First-principles data

Within rev-vdW-DF2, GeSn2S3Se3 (R3) is found to have a ΔEf of -0.3 eV per atom. ZnRu4Ti3 (R-3m) was studied in HSE, where its ΔEf equals -0.8 eV per atom. Ag3ScAs2O8 (C2/m) was studied in HSE, where its ΔEf equals -1.4 eV per atom. Al3Cu4Ta (P4/mmm) was studied in rSCAN (remark: doubtful: it includes the strain energy of another functional's geometry), where its ΔEf equals -0.2 eV per atom. Within GGA-PBEsol, D022 Ni3Nb is found to have a ΔEf of -0.3 eV per atom. Experimentally, Ni3Nb (Pmmn) has a formation enthalpy of -127.2 kJ/mol (powder, calorimetry). Within GGA-PBEsol, HgSrBaP2 (Cmc21) is found to have a ΔEf of -0.9 eV per atom. PbGeSi3 (Imm2) was studied in GGA-PBEsol, where its ΔEf equals 0.2 eV per atom. Within r²SCAN, In2RhCa (Cmcm) is found to have a ΔEf of -0.6 eV per atom. RuHf3Pb4O12 (P4/mmm) was studied in r²SCAN, where its ΔEf equals -2.4 eV per atom. Within LDA, Pd2Mn (Cmcm) (remark: not the ground state; doubtful: it includes the strain energy of another functional's geometry) is found to have a ΔEf of 0.0 eV per atom. Within WC, GaCr (Fd-3m) is found to have a ΔEf of 0.1 eV per atom. Bi2Sc6P (P-62m) was studied in MACE-MPA-0 (machine-learned potential), where its ΔEf equals -0.7 eV per atom.